1. orthorhombic CdTe$_{2}$Zn (Pmc2$_{1}$): DFT (PBEsol) atomic volume 30.9 Å³ per atom
2. NaInSe2 (P-3m1): PET-OMat-S (machine-learned potential) atomic volume 25.1 Å³ per atom; vs experiment: NaInSe2 (R-3m): volume 23.79 Å³/atom (diffraction)
3. trigonal K$_{2}$NaO$_{9}$Ta$_{3}$ (P$\bar{3}$m1): r2SCAN-L atomic volume 12.7 Å³ per atom
4. Ca2Au (I4/mmm): DFT (PBEsol) atomic volume 28.4 Å³ per atom
5. trigonal Co$_{4}$Fe$_{3}$Ge$_{2}$ (P$\bar{3}$m1): DFT (PBEsol) atomic volume 11.2 Å³ per atom
6. delafossite YCuO2 (R-3m): hybrid DFT (HSE06) atomic volume 15.3 Å³ per atom
7. GeC (P-6m2), -1% biaxial strain in the (0001) plane: DFT (LDA) atomic volume 11.7 Å³ per atom
8. hexagonal GaHfNiPt (P$\bar{6}$m2): PET-OMat-S (machine-learned potential) atomic volume 16.0 Å³ per atom
9. Mg1 Si1 Te4 Tl2 (No. 121), under uniaxial strain of -1.5% in the [100] direction: AM05 atomic volume 30.8 Å³ per atom
10. orthorhombic Al$_{2}$B$_{3}$N$_{5}$ (Imm2), at 6 GPa: PET-OMat-S+D3(BJ) (machine-learned potential) atomic volume 7.4 Å³ per atom
11. InGaS2Se (Cmc21): rVV10 atomic volume 24.3 Å³ per atom
12. orthorhombic GeTe$_{2}$ (Fdd2): PET-OMat-S (machine-learned potential) atomic volume 39.6 Å³ per atom